DFT results

## fergusonite yttrium orthotantalate in C2/c, #15
HSE06@PBE results
computed lowest direct band-gap energy E_dir: 6.114 eV
observed: optical gap 5.0 eV (single crystal, absorption edge from Tauc plots of polarized transmittance)

## rhombohedral Hg₄InSr₂Tl in R3̄m, #166
PBE+D3 results
DOS near EF (about ±0.2 eV): 0.507 states/eV per atom